First-principles data

compound & symmetry & system & theory & remark & result & lab value \\
\hline
K2Sr3La2O7 & Immm, orthorhombic & - & DFT-PBEsol & - & theoretical minimum vertical band gap 2.242 eV & - \\
SnGeSi2O8 & P2/m & - & DFT-PBE & - & formation energy -1.98 eV/atom & - \\
Mo6SnS8 & R-3 & - & DFT-PBEsol & doubtful & near-Fermi-level density of states (DOS, window half-width ≈ 0.4 eV) 0.470 states/eV per atom & - \\
MnFeTiO5 & Cm & - & DFT (r2SCAN) & - & net magnetic moment μ 0.00 μ_B/atom & - \\
HfZrTiN3 & P3m1, trigonal & - & DFT (r2SCAN) & - & formation energy -1.96 eV/atom & - \\
RuCo7 & Amm2, orthorhombic & - & SevenNet-l3i5 (machine-learned potential) & - & bulk modulus 137 GPa & - \\
PbGeSiO6 & P2, monoclinic & - & DFT (r2SCAN) & - & theoretical minimum vertical band gap 2.200 eV & - \\
platinum dialuminide & P4/mmm, tetragonal & - & PET-MAD-S 1.6 (machine-learned potential) & - & mean atomic volume 17.5 Å³/atom & PtAl2 (Fm-3m): volume 17.20 Å³/atom (diffraction) \\
CdZnSn2O6 & R3, rhombohedral & - & PBE+D3(BJ) & - & electron effective mass m* 0.18 m0 & - \\
ordered Sc0.6Al0.4N & R-3m, rhombohedral & +0.75% uniaxial strain along [11-20] & DFT-PBE & - & lattice constant a 3.087 angstrom; unit-cell edge length c 37.45 angstrom; density ρ 4.152 g cm⁻³; average nearest-neighbor distance ⟨dNN⟩ 2.146 angstrom; minimum first-shell coordination distance d_min of N 2.099 angstrom; d_max from N to its first coordination shell 2.228 angstrom & - \\
ScIn4GaN6 & P3m1, trigonal & +1.5% biaxial strain in the (0001) plane, other dimensions held & SevenNet-0 (machine-learned potential) & - & elastic strain energy 5.851 meV atom⁻¹; mean in-plane stress (negative in compression) 4.003 GPa & - \\
titanium aluminide & P-6m2, hexagonal & +3% biaxial strain in the (0001) plane & DFT-PBEsol & - & mean atomic volume 17.0 Å³/atom & - \\
AuAg7InSn & Pm, monoclinic & +1.6% uniaxial strain along [001] & DFT-PBEsol & - & near-Fermi-level density of states (DOS, window half-width ≈ 0.2 eV) 0.322 states/eV per atom; elastic strain energy 1.250 meV atom⁻¹; uniaxial stress (+ tensile, − compressive) 1.274 GPa & - \\
YMn2Ge2C & P4/mmm & spins alternating (001) planes & DFT (r2SCAN) & - & near-Fermi-level density of states (DOS, window half-width ≈ 0.4 eV) 0.467 states/eV per atom; maximum site-projected spin moment 2.627 μB & - \\
Ge2STe & Cm & +2.4% uniaxial strain along [100], other dimensions held & hybrid DFT (HSE06) & - & theoretical energy gap 0.85 eV & - \\
Ta2Zr3CN4 & I4/mmm & - & DFT-PBE & doubtful: it includes the strain energy of another functional's geometry & formation energy -1.23 eV/atom & - \\
SrPbTiSnO6 & P4/nmm & - & HSEsol & - & theoretical energy gap 3.26 eV & - \\
NbWS4 & Cm, monoclinic & on the lattice of NbWSe4 & RPBE & - & near-Fermi-level density of states (DOS, window half-width ≈ 0.2 eV) 0.410 states/eV per atom & - \\
HfSSe & - & ultrathin sheet & hybrid DFT (HSE06) & - & theoretical energy gap 1.57 eV & - \\
tetragonal perovskite lead titanate & - & +0.8% uniaxial strain along [001] & hybrid DFT (HSE06) & - & theoretical minimum vertical band gap 3.890 eV & - \\
indium phosphide & - & +2% biaxial strain in the (001) plane, other dimensions held & GW (G0W0 from LDA) & - & theoretical minimum vertical band gap 0.977 eV & unstrained InP (zincblende, F-43m): band gap 1.34 eV (298 K, direct) \\
MgFeO2 & R-3m, rhombohedral & -0.8% biaxial strain in the (0001) plane & DFT-PBEsol & - & lattice strain perpendicular to the (0001) planes 0.622 % & - \\
VHfS2Se2 & - & ultrathin sheet, +1% biaxial strain in its plane & DFT-PBE & doubtful & d_max from V to its first coordination shell 2.573 angstrom & - \\
Pt3HgO6 & Cmmm, orthorhombic & - & GW (G0W0 from PBEsol) & - & theoretical minimum vertical band gap 0.867 eV & - \\
TiBiFe2O6 & R3, rhombohedral & -0.8% uniaxial strain along [0001] & DFT-PBEsol & - & near-Fermi-level density of states (DOS, window half-width ≈ 0.2 eV) 0.775 states/eV per atom; spin polarization around the Fermi energy 18.64 %; maximum site-projected spin moment 3.529 μB; elastic strain energy 0.317 meV atom⁻¹; uniaxial stress (+ tensile, − compressive) -0.876 GPa & - \\
Si3As4 & P63/m & - & DFT-PBE & - & mean atomic volume 25.5 Å³/atom & - \\
TlGaSSe & - & ultrathin sheet & HSE06@PBE & - & theoretical energy gap 1.35 eV & - \\
HfSiC2 & P63mc, hexagonal & - & MACE-MPA-0 (machine-learned potential) & doubtful: it relaxed to a cell whose proportions differ from the given one's by over 8% & polycrystalline shear modulus in the Voigt-Reuss-Hill approximation 49.84 GPa; isotropic Young's modulus in the Voigt–Reuss–Hill (VRH) scheme 135.0 GPa; C11 250.7 GPa; C12 161.2 GPa; C13 95.87 GPa; C33 208.4 GPa & - \\
Au2Ag3Pd3 & P4mm, tetragonal & - & PET-MAD-S 1.6 (machine-learned potential) & - & mean atomic volume 16.5 Å³/atom & - \\
Ni2Cu2In3Sn & Pmm2, orthorhombic & on the lattice of Au2Cu2In3Sn & DFT (r2SCAN) & - & near-Fermi-level density of states (DOS, window half-width ≈ 0.2 eV) 0.530 states/eV per atom & - \\
ordered Sn0.5Si0.5C & R3m, rhombohedral & - & PBEsol+D3 & without LO-TO splitting & top zone-centre optical mode 822 cm⁻¹ & - \\
ZrTaTi2Si4 & Pmmm & -2.4% biaxial strain in the (100) plane & DFT-PBEsol & - & mean atomic volume 15.0 Å³/atom & - \\